DFT results

| compound | symmetry | case | method | theoretical bandgap energy [eV] | experiment |
|---|---|---|---|---|---|
| monoclinic LiRuF4 | P21/c, no. 14 | - | HSE06 | 2.8 | - |
| ullmannite-type IrSbSe | - | start: r²SCAN | GW (G₀W₀@r²SCAN) | 1.7 | - |
| Li2CuO2 | Immm | - | HSE06+D3 | 3.5 | - |
| hexagonal K3Au4Te4 | P-6m2, no. 187 | - | r2SCAN | 0.0 | - |
| tetragonal Tl2Bi3O4Br3 | P4/mmm, no. 123 | - | HSE06 | 2.2 | - |
| monoclinic CoPO4·H2O | C2/c, no. 15 | spin-paired calculation | r²SCAN+U | 1.8 | - |
| pyrite-type PtO2 | - | - | HSE06+D3 | 1.4 | PtO2 (P-3m1): band gap = 1.8 eV (nanostructure, quoted from Jin et al.) |
| trigonal KAlMo2O8 | P-3m1, no. 164 | - | HSE06 | 5.6 | - |
| orthorhombic Mn2VO4 | Cmc21, no. 36 | - | r2SCAN | 0.4 | - |
| orthorhombic La2CuSbS5 | Ima2, no. 46 | - | HSE06 | 2.4 | band gap = 2.06 eV |
| rhombohedral NaCoF3 | R3c, no. 161 | - | r²SCAN+U | 3.9 | - |
| tetragonal HgZnSiTe4 | I-4, no. 82 | - | HSE06 | 1.4 | - |